Computed values

ZrTiSe2Te2 (P3m1), +0.5% uniaxial strain along [11-20] by OFR2 → density of states within about 0.2 eV of the Fermi level 0.307 states/eV per atom
ZnCdAl2I8 (#1) by SevenNet-l3i5+D3(BJ) (machine-learned potential) → shear modulus (Hill average) 6.33 GPa, Young's modulus (Hill average) 15.74 GPa, Poisson's ratio (Hill average) 0.244
L10 NiFe (P4/mmm), -1.5% uniaxial strain along [100] by r2SCAN → volume 11.1 Å³/atom [expt.: unstrained NiFe (P4/mmm): volume 11.49 Å³/atom (diffraction)]
ScNiF6 (#148), external pressure of 1.5 GPa by PET-OMat-S (machine-learned potential) → lowest optical phonon at the zone centre (negative if imaginary) 128.0 cm⁻¹
Nb5Pt (#65) by HSE06 → bulk modulus 207 GPa
CaNi3ZnAl (#10), -1.5% [100] uniaxial strain by r2SCAN (remark: without LO-TO splitting) → highest zone-center phonon 374 cm-1
CsRbNa2Ti2O6 (#38), +2.4% [100] uniaxial strain by r2SCAN → volume 15.5 Å³/atom
CrWPt8Pd2 (#69) by PBEsol → energy of mixing from WPt4Pd and CrPt4Pd in the Pmmm structure -6.324 meV/atom, Poisson's ratio (Hill average) 0.328, longitudinal speed of sound in a polycrystal 4.639 km/s, transverse speed of sound in a polycrystal 2.347 km/s, elastic Debye temperature 319.9 K